First-principles data

We ran DFT-PBE on KAlGeO4 (space group Cc) and found that its average volume per atom is 16 Å³/atom. When LiH₆AsO₆ (space group R3, rhombohedral) (compare: mixture) is calculated with PBE against the same mixture, the PBE energy relative to the mixture of competing phases is 41 meV/atom. When SnS2 (space group I-42d) is calculated with DFT-r2SCAN, the average volume per atom is 29 Å³/atom. When NiPtGe (space group P-62m) is calculated with DFT-r2SCAN, the magnetization M is 0.0 Bohr magnetons per atom. When the actinium nickel manganese oxide Ac₂NiMnO₆ (space group P3̄m1, trigonal) is calculated with r2SCAN+U fit to orders, the spin-wave bandwidth from exchange constants fitted to magnetic orderings is 205 meV and the paramagnetic Curie temperature θp by total-energy mapping of magnetic orders is 371 K. We ran r2SCAN+rVV10 on the calcium ruthenium arsenide CaRu₃As₂ (space group P6/mmm, hexagonal) and found that its heat of formation is -0.4 eV/atom. We ran r2SCAN+rVV10 on KScS2 (space group P63/mmc) and found that its elastic shear modulus is 35.3 GPa and its elastic modulus (E) is 87.4 GPa. When the potassium aluminum hydride KAlH₄ (space group I4₁/amd, tetragonal) is calculated with DFT-HSE06, the calculated band gap is 5.3 eV. When the lithium zirconium oxide Li₈ZrO₆ (space group R3̄, rhombohedral) is calculated with DFT-r2SCAN, the magnetization M is 0.0 Bohr magnetons per atom. When the calcium carbide CaC₃ (space group R3̄m, rhombohedral) is calculated with r2SCAN+rVV10, the calculated band gap is 0.0 eV. When LiV3Zn2B4 (space group Pmmm) is calculated with DFT-r2SCAN, the average volume per atom is 10 Å³/atom. When (NH₄)₂MoCl₆ (space group I4/mmm, tetragonal) is calculated with r2SCAN+rVV10, the heat of formation is -0.9 eV/atom. When the lithium phosphide Li₃P₇ (space group Pnma, orthorhombic) is calculated with a learned potential, on a structure that the potential relaxed and DFT didn't, the volume of the MLFF-optimized structure without DFT optimization is 20.15 Å³/atom, the MLIP formation energy (MLIP-relaxed structure, no DFT relaxation) is -0.377 eV/atom and the MLIP energy above competing phases (MLIP-relaxed structure, no DFT relaxation) is 43 meV/atom. We ran r2SCAN+rVV10 on DyBO3 (space group C2/c) (remark: 4f moments left out) and found that its magnetization M is 0.0 Bohr magnetons per atom. Experimentally, CaCr2O4 (Pmmn) has a volume of 11.79 Å³/atom (diffraction). When CaCr2O4 (space group Fd-3m) is calculated with r2SCAN+rVV10, the average volume per atom is 12 Å³/atom. When the lithium niobium fluoride LiNbF₆ (space group R3̄, rhombohedral) is calculated with DFT-r2SCAN, the heat of formation is -3.4 eV/atom. Experiment gives Ag2HgI4 (I-4) a volume of 36.01 Å³/atom (diffraction). We ran r2SCAN+rVV10 on the silver mercury iodide Ag₂HgI₄ (space group I4̄, tetragonal) and found that its average volume per atom is 36 Å³/atom. We ran HSEsol on the sodium palladium sulfide Na₂PdS₂ (space group Cmc2₁, orthorhombic) and found that its heat of formation is -1.0 eV/atom. We ran r2SCAN+rVV10 on RbBr2Cl (space group P4mm) and found that its average volume per atom is 38 Å³/atom. We ran DFT-r2SCAN on (N₂H₄)(Se₂Br₂)₂ (space group P1̄, triclinic) and found that its heat of formation is -0.1 eV/atom. We ran DFT-r2SCAN on the titanium antimonide Ti₂Sb (space group I4/mmm, tetragonal) and found that its average volume per atom is 19 Å³/atom. We ran DFT-HSE06 on the cobalt chromium vanadium oxide CoCrVO₅ (space group C2/c, monoclinic) and found that its ρ is 4.26 g/cm^3. When the molybdenum beryllium boride MoBe₂B (space group R3̄m, rhombohedral) is calculated with DFT-PBE, the heat of formation is 0.0 eV/atom. When the sodium copper fluoride NaCuF₆ (space group R3̄, rhombohedral) is calculated with DFT-r2SCAN, the ρ is 3.33 g/cm^3, the decomposition energy (negative if stable) is 70 meV/atom and the cohesive energy is 2.83 eV/atom.